Simulation summary

Calculations on orthorhombic V2MoO8 (space group Cmm2) (uniaxial strain ∥ [010]: -2.25%) with r²SCAN (remark: doubtful: two programs disagree under PBEsol) yield a lattice parameter c of 4.234 Å. In the lab, V2MoO8 (Cmm2) shows a = 3.62, b = 19.4, c = 4.13 Å (diffraction, on the paper's own axes). Calculations on tetragonal YPdZnGe2 (space group I-4m2) with HSE06 yield a compression modulus of 106 GPa. Calculations on ZrAl2Si (space group I4/mmm) with TM yield a D(E) averaged from about 0.2 eV below to about 0.2 eV above EF of 0.420 states/eV per atom, a Fermi velocity averaged over the Fermi surface of 5.142 10⁵ m/s, a direction-averaged Drude plasma frequency of 4.812 eV, an intraband plasma frequency ωp (E ∥ ab) of 4.474 eV, an unscreened plasma frequency along c of 5.424 eV and a directionally averaged resistivity–mean free path product of 12.61 10⁻¹⁶ Ω m². With HSE06, we obtain for YMoSn (space group P4/nmm) a volume of 22.3 Å^3/atom. Calculations on tetragonal TaIrPtNi (space group I-4m2) with MACE-MPA-0 (machine-learned potential) yield a volume of 14.6 Å^3/atom. Calculations on tetragonal ScTiGe (space group P4/nmm) with LDA yield a D(E) averaged from about 0.4 eV below to about 0.4 eV above EF of 0.914 states/eV per atom. With BEEF-vdW, we obtain for tetragonal Ga2GeTe (space group I-42d) a volume of 28.4 Å^3/atom. Calculations on Y2TeSeF2 (space group C2/m) (+1% biaxial strain in the (010) plane) with MACE-MPA-0 (machine-learned potential) yield a volume of 23.9 Å^3/atom. With MACE-MPA-0 (machine-learned potential), we obtain for RhNi2Zn3 (space group P4/mmm) (remark: without LO-TO splitting) a highest phonon wavenumber at q = 0 (without LO–TO splitting) of 206 cm^-1. With r2SCAN0, we obtain for cubic ordered BaZr0.5Ti0.5O3 (space group Fm-3m) a calculated energy gap of 4.95 eV. Measurements on BaZr0.5Ti0.5O3 (alloy, Pm-3m) find a band gap of 3.3 eV (diffuse reflectance). With mBJ, we obtain for MgCdZnO3 (space group P3m1) an electron effective mass of 0.40 mₑ. With GGA-PBEsol, we obtain for tetragonal Ga2AlP2As (space group I-4m2) (remark: without LO-TO splitting) a highest phonon wavenumber at q = 0 (without LO–TO splitting) of 431 cm^-1. With GGA-PBEsol, we obtain for Mg3NBi (space group Pm-3m) a volume of 17.0 Å^3/atom. With HSE06, we obtain for trigonal CuSnSb (space group P3m1) (remark: doubtful: it relaxed to a cell whose proportions differ from the given one's by over 8%) a lowest zone-center optical phonon frequency (negative if imaginary) of 89.16 cm^-1. With HSE06+BSE, we obtain for LuSbBr6 (space group C2) (remark: doubtful) a binding energy Eb of the lowest-energy direct exciton of 0.792 eV, a lowest bright exciton energy of 3.145 eV and a RI at 589 nm (incl. excitons) of 2.362. With r²SCAN, we obtain for orthorhombic TiNbRu4Al2 (space group Pmm2) a density of 8.539 g/cm3, an average nearest-neighbour interatomic distance of 2.566 Å, a length of lattice vector a of 3.956 Å, a cell parameter along the b axis of 4.141 Å, a lattice parameter c of 7.111 Å and an avg. NN distance at the Ru site (12 neighbors) of 2.747 Å. With BEEF-vdW, we obtain for orthorhombic sulphur (space group C222_1) a calculated lowest direct band-gap energy E_dir of 1.909 eV. With GGA-PBEsol, we obtain for tetragonal NiAu (space group P4/nmm) (under 2 GPa pressure) (remark: without LO-TO splitting) a highest phonon wavenumber at q = 0 (without LO–TO splitting) of 245 cm^-1. With optB88-vdW, we obtain for cubic ordered AlSb0.75P0.25 (space group P-43m) a highest Gamma-point phonon wavenumber of the calculated cell of 353.1 cm^-1. Calculations on rhombohedral InGa6As7 (space group R3m) with HSE06 yield a calculated energy gap of 0.89 eV. Calculations on tetragonal Cs2YbCl4 (space group I4/mmm) with PET-OMat-S (machine-learned potential) yield a volume of 35.1 Å^3/atom. With GGA-PBEsol, we obtain for tetragonal SrIrAl4Si2 (space group P4/mmm) (in the CaIrAl4Si2 lattice) a D(E) averaged from about 0.2 eV below to about 0.2 eV above EF of 0.201 states/eV per atom. With LDA (VWN), we obtain for rhombohedral FrKI2 (space group R-3m) a calculated lowest direct band-gap energy E_dir of 3.248 eV. With HSE06, we obtain for cubic IrAg3 (space group Pm-3m) (remark: doubtful) a D(E) averaged from about 0.2 eV below to about 0.2 eV above EF of 0.637 states/eV per atom and a Fermi velocity averaged over the Fermi surface of 5.080 10⁵ m/s.